Computed values

When ordered Ta0.5Nb0.5As0.5P0.5 (Pc, monoclinic) is calculated with PET-MAD-S 1.6 (machine-learned potential), the mean atomic volume is 17 Å³ per atom.
When ordered Sn0.25Si0.75 (P3m1, trigonal) is calculated with CHGNet 0.3.0 (machine-learned potential), the mean atomic volume is 24 Å³ per atom.
We ran PET-OMat-S (machine-learned potential) on RuCo5 (C2/m, monoclinic) and found that its mean atomic volume is 11 Å³ per atom.
We ran r²SCAN on Hf2CSi (Imm2) and found that its mean atomic volume is 15 Å³ per atom.
Experimentally, Sc (Fm-3m) has a volume of 23.41 Å³/atom (diffraction). When face-centered cubic Sc is calculated with r²SCAN, the mean atomic volume is 25 Å³ per atom.
When Ti2TaPd3Si2Ge (Pm, monoclinic) is calculated with SevenNet-0 (machine-learned potential), the mean atomic volume is 15 Å³ per atom.
When Sb2GaP2As (Cm, monoclinic) is calculated with PBE+D3(BJ), the mean atomic volume is 27 Å³ per atom.
When Si2CGe (R3m) is calculated with PBEsol, the mean atomic volume is 15 Å³ per atom.
We ran PBEsol on PdNiGe2 (Pmn21) and found that its mean atomic volume is 15 Å³ per atom.
We ran PBEsol on ordered Ga0.4Al0.6P (Cm, monoclinic) and found that its mean atomic volume is 20 Å³ per atom.
As measured, GaP (F-43m) has a volume of 20.24 Å³/atom (diffraction). We ran LDA on zinc-blende GaP (F-43m) and found that its mean atomic volume is 20 Å³ per atom.
When ordered InAs0.25P0.75 (P-43m, cubic) is calculated with r²SCAN, the mean atomic volume is 26 Å³ per atom.
When MgFeF4 (Cmmm, orthorhombic) is calculated with PBEsol, the mean atomic volume is 11 Å³ per atom.
We ran PBEsol on HfVS4 (Pc, monoclinic) and found that its mean atomic volume is 17 Å³ per atom.
We ran PBEsol on PtAgCu2 (Pmm2, orthorhombic) and found that its mean atomic volume is 14 Å³ per atom.
We ran r²SCAN on TiW7 (Cmmm, orthorhombic) and found that its mean atomic volume is 16 Å³ per atom.